compound, space group, case, method, remark, result, experiment
cubic silver(100)/tetragonal tin dioxide (110) junction, -, -, r2SCAN+rVV10, this method failed a lab check: work of separation, W_sep 1.30 J/m², -
rutile SnO2, "P4_2/mnm, No. 136", -, r2SCAN, -, V/N 12.1 A^3/atom, volume 11.92 Å³/atom (diffraction)
Cr3Si, Pm-3n, no spin, r2SCAN, -, formation enthalpy -0.15 eV atom⁻¹, Cr3Si (Pm-3n): formation enthalpy -141.5 kJ/mol (298 K)
I4/mmm MoSi2(001) on F-43m AlSb(110), -, -, r2SCAN+rVV10, -, shortest distance across the interface 2.46 angstrom; dipole potential step across the interface -0.0890 eV, -
cubic magnesium oxide (100)/cubic copper niobium selenide (100) junction, -, -, r2SCAN+rVV10, -, shortest distance across the interface 1.91 angstrom, -
Zr6Re6AlSi5, P-62m, -, PBEsol, -, V/N 15.9 A^3/atom, -
P63/mmc Ru(0001) on R-3m B6O(0001), -, -, r2SCAN+rVV10, -, shortest distance across the interface 2.08 angstrom; dipole potential step across the interface -0.439 eV, -
monolayer tungsten diselenide stacked on monolayer hafnium disulfide, -, -, HSE06 with r2SCAN's spin-orbit shift, -, calculated band gap of HfS2 2.01 eV; calculated band gap of WSe2 1.72 eV, -
Ni(001) on LaAlO3(10−10) (rhombohedral perovskite structure), -, -, r2SCAN+rVV10, this method failed a lab check: a work of adhesion's change between two substrates, W_sep 1.46 J/m²; work of adhesion (capped at twice the metal surface energy) 1.46 J/m²; wetting angle 120 degrees, -
zinc selenide (110) contacted by Hf3Si2, -, -, r2SCAN, -, interface energy 0.328 J/m², -
P21/m HfTe3(001) on P21/c HfO2(111), -, -, r2SCAN+rVV10, this method failed a lab check: work of separation, W_sep 0.440 J/m², -
cadmium selenide (0001) contacted by palladium, -, -, r2SCAN with HSE06 band edges, this method failed a lab check: a barrier's change between two contacts on one III–V crystal; this method failed a lab check: a barrier's change between two nitrides or other such compounds on Si or Ge, Schottky barrier to the conduction band 0.0821 eV; Schottky barrier to the valence band 1.33 eV, Pd on CdSe: Schottky barrier for electrons 0.42 eV (n-type)
bilayer AlSe, -, -, r2SCAN+rVV10, -, layer-breathing force constant per unit area (Kz) 39.6 GPa/nm; interlayer shear stiffness 10.2 GPa/nm; vertical separation Δz from the lower layer's top atom to the upper layer's bottom atom 3.37 angstrom, -
"Fm-3m SrF2(110) on Imma MgB7(001), fit 2", -, -, r2SCAN+rVV10, -, W_sep 0.859 J/m²; shortest distance across the interface 1.54 angstrom; dipole potential step across the interface -2.02 eV, -
Al5MoO9, P-3, -, r2SCAN, -, first-stage gravimetric Ni uptake capacity 11.7 %, -
cubic ScNi2(100) contact on hexagonal aluminum nitride (10-10), -, -, r2SCAN+rVV10 with HSE06 band edges, this method failed a lab check: a barrier's change between two metals on one substrate, Schottky barrier to the conduction band 2.62 eV; Schottky barrier to the valence band 3.03 eV, -
silicon/Si1−xGex (x = 0.4375) interface grown on Si0.75Ge0.25(001), -, -, HSE06 with spin–orbit coupling, -, CBO (Si0.5625Ge0.4375 − Si) 0.307 eV; VBO (Si − Si0.5625Ge0.4375) -0.333 eV; calculated band gap of Si 0.961 eV; calculated band gap of Si0.5625Ge0.4375 0.936 eV, -
orthorhombic bismuth indate (100) covered by rhombohedral boron suboxide (10-11), -, -, r2SCAN+rVV10 with HSE06 band edges, -, VBO (B6O − BiInO3) 0.902 eV; CBO (B6O − BiInO3) -0.133 eV, -
orthorhombic zirconium monosilicide (001)/hexagonal aluminum nitride (10-10) junction, -, -, r2SCAN+rVV10, -, shortest distance across the interface 2.20 angstrom; dipole potential step across the interface 0.0999 eV, -
In4GaN5, P21, (10-2) surface, r2SCAN, -, surface energy 1.67 J/m², -
sodium antimonate/AgTaxNb1−xO3 (x = 0.5) interface grown on LSAT(001), -, -, a dielectric-dependent hybrid with spin–orbit coupling, this method failed a lab check: barrier for electrons, CBO (AgTa0.5Nb0.5O3 − NaSbO3) 0.612 eV, -
AlZnMgNaS4, "P-42c, No. 112", -, r2SCAN, -, V/N 21.9 A^3/atom, -
"cubic iridium(111)/hexagonal zirconium monotelluride (10-11) junction, coincidence cell 2", -, -, r2SCAN+rVV10, -, shortest distance across the interface 2.53 angstrom; contact potential difference (CPD) 2.38 eV, -
orthorhombic tantalum(V) nitride (110) covered by trigonal germanium dioxide (10-10), -, -, r2SCAN+rVV10 with HSE06 band edges, -, VBO (GeO2 − Ta3N5) -2.44 eV; CBO (GeO2 − Ta3N5) 0.754 eV, -
cubic barium oxide (100) covered by cubic beryllium telluride (110), -, -, r2SCAN+rVV10 with HSE06 band edges, -, VBO (BeTe − BaO) -1.03 eV; CBO (BeTe − BaO) -1.87 eV, -
orthorhombic InGaN2(010) [wurtzite (10-10)] covered by hexagonal boron nitride (0001), -, -, r2SCAN+rVV10 with HSE06 band edges, -, VBO (BN − InGaN2) -0.497 eV; CBO (BN − InGaN2) 3.43 eV, -
trigonal magnesium iodide (0001)/hexagonal tungsten disulfide (0001) junction, -, -, r2SCAN+rVV10, -, W_sep 0.225 J/m²; shortest distance across the interface 3.68 angstrom; dipole potential step across the interface -0.100 eV, -
Pm-3n V3Sn(110) on Pm-3m KTaO3(110), -, -, r2SCAN+rVV10, -, shortest distance across the interface 1.92 angstrom; dipole potential step across the interface -0.164 eV, -
cubic potassium fluoride (100)/orthorhombic magnesium dititanate (001) junction, -, -, r2SCAN+rVV10, -, W_sep 0.761 J/m²; shortest distance across the interface 2.02 angstrom; dipole potential step across the interface -2.61 eV, -
hexagonal ruthenium(10-10) contact on orthorhombic strontium bismuth tantalate (110), -, -, r2SCAN+rVV10 with HSE06 band edges, this method failed a lab check: a barrier's change between two metals on one substrate, Schottky barrier to the conduction band 0.598 eV; Schottky barrier to the valence band 3.14 eV, -
"P63/mmc Pt2B(0001) on Fd-3m Si(111), fit 2", -, -, r2SCAN+rVV10, this method failed a lab check: work of separation, W_sep 3.64 J/m², -
cubic yttrium dihydride (110) contact on cubic cobalt triantimonide (110), -, -, r2SCAN+rVV10 with HSE06 band edges, this method failed a lab check: a barrier's change between two metals on one substrate, Schottky barrier to the conduction band 0.710 eV; Schottky barrier to the valence band 0.0840 eV, -